| Formula | Symmetry | System | Theory | Atomic volume [Å^3/atom] | measured |
|---|---|---|---|---|---|
| vacancy-ordered double perovskite Cs2SnCl6 | - | - | DFT-LDA | 27.6 | volume = 30.78 Å³/atom (diffraction) |
| Ti4ZrN5 | R-3m | at 6 GPa | PET-OMat-S (machine-learned potential) | 9.9 | - |
| YAlS3 | Pm-3m, no. 221 | under 2.5 GPa pressure | r²SCAN | 19.0 | - |
| SrPd2P2 | I4/mmm, no. 139 | - | PET-OMAD-S (machine-learned potential) | 17.2 | volume = 17.48 Å³/atom (diffraction) |